[HSE06@PBE] cubic Ba2YNbO6 (Fm-3m), biaxially strained by -0.75% in the (110) plane: calculated direct band gap = 4.809 eV [measured: unstrained Ba2YNbO6 (Fm-3m): band gap = 3.8 eV (powder, diffuse reflectance)]
[HSE06@PBE] hexagonal BN, +2% [11-20] uniaxial strain: calculated direct band gap = 4.789 eV [measured: BN (hexagonal (h-BN), P63/mmc): smallest direct gap = 6.45 eV (film, doped, 300 K, photocurrent excitation spectroscopy)]
[GGA-PBE] trigonal Mg3Pb3S5Se (P3m1): calculated direct band gap = 1.183 eV
[HSE06@PBE] orthorhombic Ge2N2O (Cmc21), biaxially strained by -3.6% in the (100) plane: calculated direct band gap = 4.290 eV
[GGA-PBE] tetragonal TiO2 (P42/nmc), lattice parameters set to ZrO2 values: calculated direct band gap = 2.078 eV [measured: unstrained TiO2 (anatase, I41/amd): smallest direct gap = 3.98 eV (experiment quoted from earlier work)]
[PBE+D3(BJ)] Hf2ZrS6 (C2/m), -1.5% biaxial strain in the (001) plane: calculated direct band gap = 0.759 eV
[GGA-PBEsol] Ba2ScNbO6 (P4/mmm): calculated direct band gap = 0.727 eV
[HSE06@PBE] rhombohedral InAlO3 (R-3): calculated direct band gap = 4.154 eV
[GW (G0W0@PBEsol)] pyrite-type RuS2 (Pa-3): calculated direct band gap = 0.885 eV [measured: smallest direct gap = 1.85 eV]
[HSE06@PBE] trigonal Li2SrSiO4 (P3121): calculated direct band gap = 6.723 eV
[PBEsol+SOC] orthorhombic CdHgSeTe (Pmm2), biaxially strained by -1% in the (001) plane (remark: doubtful: the gap is so narrow that the bands may be crossed or inverted): calculated direct band gap = 0.034 eV
[PBEsol0] trigonal Ge2SiC3 (P3m1): calculated direct band gap = 4.147 eV